{"compound": "Hf4RhZn", "space_group": "P4/mmm", "method": "PET-MAD-S 1.6 (machine-learned potential)", "softest optical mode frequency at q = 0 (negative if unstable) [cm^-1]": 60.66}
{"compound": "NaSnAs", "space_group": "P63mc", "method": "PBEsol+D3(BJ)", "softest optical mode frequency at q = 0 (negative if unstable) [cm^-1]": 41.68}
{"compound": "LiReO4", "space_group": "I-4", "method": "PBEsol", "softest optical mode frequency at q = 0 (negative if unstable) [cm^-1]": 35.57, "direction-averaged optical dielectric constant": 1.971, "n∞ (orientational average)": 1.404, "birefringence (ne − no)": 0.000}
{"compound": "ZrAlSe", "space_group": "P4/nmm", "method": "PBEsol", "softest optical mode frequency at q = 0 (negative if unstable) [cm^-1]": 95.83}
{"compound": "L12 CrPt3", "space_group": "Pm-3m", "system": "+1.5% (110) biaxial strain", "method": "HSE06", "softest optical mode frequency at q = 0 (negative if unstable) [cm^-1]": 111.8}
{"compound": "ZnO2", "space_group": "Pa-3", "system": "+3% biaxial strain in (001), no Poisson relaxation", "method": "AM05", "softest optical mode frequency at q = 0 (negative if unstable) [cm^-1]": 113.4}
{"compound": "wurtzite CdTe", "method": "PET-OMAD-S (machine-learned potential)", "softest optical mode frequency at q = 0 (negative if unstable) [cm^-1]": 27.23, "average κL at 300 K [W/m-K]": 5.123, "basal-plane (⊥ c) lattice thermal conductivity at T = 300 K [W/m-K]": 4.838, "phonon thermal conductivity along the c-axis at 300 K [W/m-K]": 5.694, "average lattice thermal conductivity of the isotopically pure crystal at 300 K [W/m-K]": 5.212, "expt.": "CdTe (F-43m): thermal conductivity = 0.06 W/(cm K) (298 K, approximate value), thermal conductivity = 7.5 W/(m K) (300 K)"}
{"compound": "In3Al3NP5", "space_group": "P3m1", "system": "+1% strain applied along the [1-100] axis", "method": "r2SCAN", "softest optical mode frequency at q = 0 (negative if unstable) [cm^-1]": 39.56}
{"compound": "ordered Mg0.2Hg0.8Se", "space_group": "R3m", "method": "r2SCAN", "softest optical mode frequency at q = 0 (negative if unstable) [cm^-1]": 17.09}
{"compound": "Ga3AlPAs3", "space_group": "Pmm2", "system": "+1.5% biaxial strain in the (001) plane, other dimensions held", "method": "r2SCAN", "softest optical mode frequency at q = 0 (negative if unstable) [cm^-1]": 78.74, "direction-averaged optical dielectric constant": 10.40, "n∞ (orientational average)": 3.225}
{"compound": "CsKLi2Te2", "space_group": "P-3m1", "method": "PBEsol", "softest optical mode frequency at q = 0 (negative if unstable) [cm^-1]": 46.74, "direction-averaged optical dielectric constant": 4.633, "n∞ (orientational average)": 2.152, "birefringence (ne − no)": -0.017}
{"compound": "Zn2GaPN4", "space_group": "I-4", "system": "+1% (001) biaxial strain", "method": "PBEsol", "softest optical mode frequency at q = 0 (negative if unstable) [cm^-1]": 168.5}
{"compound": "MgNiO2", "space_group": "I41/amd", "system": "-1% (001) biaxial strain", "method": "rigid-ion Morse (force field)", "remark": "not the ground state", "softest optical mode frequency at q = 0 (negative if unstable) [cm^-1]": 193.2}
{"compound": "ordered Sr0.5Ca0.5Br", "space_group": "R-3m", "method": "LDA", "softest optical mode frequency at q = 0 (negative if unstable) [cm^-1]": -32.52}
{"compound": "HgZn3S2Se2", "space_group": "Pm", "method": "MACE-MPA-0 (machine-learned potential)", "softest optical mode frequency at q = 0 (negative if unstable) [cm^-1]": 31.16}
{"compound": "PbBrI", "space_group": "P21/m", "method": "r2SCAN+rVV10", "softest optical mode frequency at q = 0 (negative if unstable) [cm^-1]": 17.50}
{"compound": "2H β-GaSe", "system": "+1.5% strain applied along the [1-100] axis", "method": "PET-OMat-S+D3(BJ) (machine-learned potential)", "softest optical mode frequency at q = 0 (negative if unstable) [cm^-1]": 17.82}
{"compound": "Li2Ag2SeTe", "space_group": "P-6m2", "method": "N12", "softest optical mode frequency at q = 0 (negative if unstable) [cm^-1]": -65.27}
{"compound": "ZnCrF6", "space_group": "R-3", "system": "-2.4% strain applied along the [0001] axis", "method": "r2SCAN", "softest optical mode frequency at q = 0 (negative if unstable) [cm^-1]": 124.5}
{"compound": "LuSc3O6", "space_group": "R3", "method": "r2SCAN", "softest optical mode frequency at q = 0 (negative if unstable) [cm^-1]": 158.1, "direction-averaged optical dielectric constant": 4.299, "n∞ (orientational average)": 2.073, "birefringence (ne − no)": -0.069}
{"compound": "MgSb2O6", "space_group": "C2/m", "method": "HISS+SOC", "softest optical mode frequency at q = 0 (negative if unstable) [cm^-1]": -72.50}
{"compound": "Li4SrSb2", "space_group": "R-3m", "method": "PET-OMAD-S (machine-learned potential)", "softest optical mode frequency at q = 0 (negative if unstable) [cm^-1]": 64.09, "average κL at 300 K [W/m-K]": 2.348, "basal-plane (⊥ c) lattice thermal conductivity at T = 300 K [W/m-K]": 2.611, "phonon thermal conductivity along the c-axis at 300 K [W/m-K]": 1.821, "average lattice thermal conductivity of the isotopically pure crystal at 300 K [W/m-K]": 2.359}
{"compound": "Ag2MgGeS2Se2", "space_group": "Fmm2", "method": "r2SCAN", "softest optical mode frequency at q = 0 (negative if unstable) [cm^-1]": 40.23}
{"compound": "TaTi3CN3", "space_group": "P4mm", "method": "PBEsol", "softest optical mode frequency at q = 0 (negative if unstable) [cm^-1]": 137.0, "e-ph resistivity at 300 K (I ∥ ab) [micro-ohm cm]": 22.07, "phonon-limited resistivity along the c axis at 300 K [micro-ohm cm]": 19.42, "dimensionless electron–phonon coupling λel-ph": 0.887, "electron mean free path at 300 K [nm]": 3.348}
{"compound": "Na2Fe2OS2", "space_group": "I4/mmm", "method": "PBEsol", "softest optical mode frequency at q = 0 (negative if unstable) [cm^-1]": 61.94}
{"compound": "GaAl4P4Sb", "space_group": "R3m", "method": "PET-OMat-S (machine-learned potential)", "softest optical mode frequency at q = 0 (negative if unstable) [cm^-1]": 49.94, "average κL at 300 K [W/m-K]": 21.72, "basal-plane (⊥ c) lattice thermal conductivity at T = 300 K [W/m-K]": 28.30, "phonon thermal conductivity along the c-axis at 300 K [W/m-K]": 8.543, "average lattice thermal conductivity of the isotopically pure crystal at 300 K [W/m-K]": 22.02}
{"compound": "Ga4AsPSb2", "space_group": "I-4", "method": "PET-OMAD-S (machine-learned potential)", "softest optical mode frequency at q = 0 (negative if unstable) [cm^-1]": 67.28}
{"compound": "Rb2OsO2F4", "space_group": "C2/m", "method": "SevenNet-l3i5 (machine-learned potential)", "softest optical mode frequency at q = 0 (negative if unstable) [cm^-1]": 54.76}
{"compound": "c-Zr3N4", "space_group": "I-43d", "system": "+2% biaxial strain in (001), no Poisson relaxation", "method": "r2SCAN", "softest optical mode frequency at q = 0 (negative if unstable) [cm^-1]": 110.5}
{"compound": "MgTlO6I", "space_group": "P312", "method": "LDA", "softest optical mode frequency at q = 0 (negative if unstable) [cm^-1]": 94.81}
{"compound": "Ti3Cu4", "space_group": "I4/mmm", "system": "-1% (001) biaxial strain", "method": "PET-OMat-S (machine-learned potential)", "softest optical mode frequency at q = 0 (negative if unstable) [cm^-1]": 112.4}
{"compound": "Na2YSbTe4", "space_group": "P2/m", "system": "cell parameters taken from Na2LaSbTe4", "method": "r2SCAN", "softest optical mode frequency at q = 0 (negative if unstable) [cm^-1]": 21.82, "direction-averaged optical dielectric constant": 9.374, "n∞ (orientational average)": 3.062}